First-principles data

rhombohedral In4Pt3 in R-3m, keeping the Rh3In4 lattice | HISS | DOS within ~0.2 eV of EF: 0.297 states/eV per atom
monoclinic barium pernitride in C2/c | DFT-PBEsol | average volume per atom: 17.8 Å³ per atom; vs experiment: volume 18.37 Å³/atom (295 K, diffraction)
monoclinic Zn4SSe3 in Cm, biaxial ε∥ = -1%, (001) plane | DFT-PBEsol | minimum optical phonon frequency ω_min at the Γ point (imaginary modes negative): 53.28 cm⁻¹ | mean electronic dielectric constant ε∞: 7.076 | zero-frequency electronic refractive index (directional average): 2.660
HfZr4 in Immm, +1% biaxial strain in the (010) plane | DFT-HSE06 | DOS within ~0.2 eV of EF: 0.603 states/eV per atom | E(ε) − E(0): 2.984 meV/atom | average in-plane stress (tensile positive): 2.040 GPa
Cs2NaTa3O9 in P-3m1 | DFT-PBEsol | average volume per atom: 13.2 Å³ per atom
In6Al2P5As3 in Cm | DFT-PBEsol | calculated minimum direct band gap: 0.634 eV
CsAgCdTe2 in I-4m2 | DFT-HSE06 | calculated minimum direct band gap: 1.807 eV
trigonal SnZrSe2Te2 in P3m1 | DFT-HSE06 (remark: doubtful: it includes the strain energy of another functional's geometry) | heat of formation: -0.76 eV per atom
cubic GaAuZr in F-43m | DFT-PBEsol | calculated energy gap: 0.62 eV
zinc-blende boron phosphide in F-43m, uniaxial strain ∥ [110]: +1% | DFT (LDA) | average volume per atom: 11.6 Å³ per atom; vs experiment: unstrained BP (F-43m): volume 11.68 Å³/atom (diffraction)
VFeF6 in R-3, -2% biaxial strain in the (0001) plane | DFT-HSE06 | magnetic moment per atom: 0.38 μ_B/atom
orthorhombic PdTa3 in Cmmm | PET-OMat-S (machine-learned potential) | average volume per atom: 17.4 Å³ per atom
monoclinic CdBeMg4Te6 in Cm | DFT-HSE06 | calculated energy gap: 2.99 eV
orthorhombic Al2IrY in Cmcm | DFT-PBEsol | bulk modulus B: 104 GPa
baddeleyite-type titanium dioxide | DFT-r2SCAN | ε(0): 26.4; vs experiment: TiO2 (phase not stated): static permittivity 85 (at 10 GHz)
trigonal AlGa4ScP6 in P3m1 | HISS | calculated energy gap: 1.95 eV
rhombohedral BaSbO3 in R-3, keeping the BaBiO3 lattice | DFT-r2SCAN (remark: without LO-TO splitting) | top zone-centre optical mode: 546 cm⁻¹; vs experiment: unstrained BaSbO3 (breathing-distorted cubic perovskite, Fm-3m): highest zone-centre phonon 672 cm⁻¹ (powder, Raman scattering)
hexagonal LaTeF in P63/mmc | AM05 | calculated energy gap: 0.94 eV
tetragonal ZrHf3C4 in I4/mmm | BEEF-vdW | average volume per atom: 12.7 Å³ per atom
monoclinic Ag2La2Ba2SeS5 in Cm | DFT-r2SCAN | d_avg (Ba site to first-shell neighbours): 3.234 Å
orthorhombic Sn3AgAu4 in Pmm2, uniaxial strain ∥ [001]: -1% | TM | DOS within ~0.2 eV of EF: 0.390 states/eV per atom
GaTa2C MAX phase, +2.4% biaxial strain in (0001), no Poisson relaxation | DFT-r2SCAN (remark: without LO-TO splitting) | top zone-centre optical mode: 631 cm⁻¹
trigonal Al4PAsSb2 in P3m1 | HSEsol | calculated minimum direct band gap: 0.986 eV
hexagonal Zr2Se3Te in P-6m2, keeping the Nb2Se3Te lattice | r2SCAN+rVV10 | ⟨dNN⟩: 2.707 Å | mean Zr-site bond distance (CN = 6): 2.708 Å